GGA-PBEsol run on monoclinic Al2TaNbO8 (P2) finished: theoretical minimum direct energy gap = 3.562 eV
HSE run on triclinic RbB3S5 (P1), with the lattice vectors of KB3S5 finished: theoretical minimum direct energy gap = 3.617 eV
HSE run on cubic Sn3HgS4 (P-43m) (remark: doubtful: the gap is so narrow that the bands may be crossed or inverted) finished: theoretical minimum direct energy gap = 1.218 eV
HSE12s run on LaHfBiO6 (P312) finished: theoretical minimum direct energy gap = 3.734 eV
HSE run on tetragonal Pb4GeS5 (I4), -2.4% (001) biaxial strain, out-of-plane dimension fixed finished: theoretical minimum direct energy gap = 0.903 eV, median energy of optical excitations = 3.379 eV
HSE run on monoclinic C6H12N2S4Sn (C2/c) finished: theoretical minimum direct energy gap = 3.837 eV, m_h* (harmonic average over directions) = 2.165 m₀
TPSSh run on orthorhombic SrO2 (Pnma), -0.8% (001) biaxial strain finished: theoretical minimum direct energy gap = 4.417 eV, median energy of optical excitations = 11.26 eV
TPSSh run on α-AgGaO2 (R-3m), +2.25% biaxial strain in the (0001) plane finished: theoretical minimum direct energy gap = 2.769 eV, E_strain = 10.38 meV per atom, mean in-plane normal stress in the tension-positive convention = 6.238 GPa [experimental value: unstrained AgGaO2 (Pna21): band gap = 2.19 eV (powder)]
HSE run on SrCaS2O8 (R-3) finished: theoretical minimum direct energy gap = 8.134 eV, m_h* (harmonic average over directions) = 2.815 m₀
M06-SX run on tetragonal Pb2Mg2SSe3 (P4mm), +3% (110) biaxial strain, out-of-plane dimension fixed finished: theoretical minimum direct energy gap = 1.858 eV
HSE run on NaSrRhF6 (P312), +2.4% biaxial strain in the (0001) plane finished: theoretical minimum direct energy gap = 4.648 eV, E_strain = 3.293 meV per atom, mean in-plane normal stress in the tension-positive convention = 1.604 GPa
rev-vdW-DF2 run on hexagonal GePBr (P63mc) (remark: doubtful: the gap is so narrow that the bands may be crossed or inverted) finished: theoretical minimum direct energy gap = 0.780 eV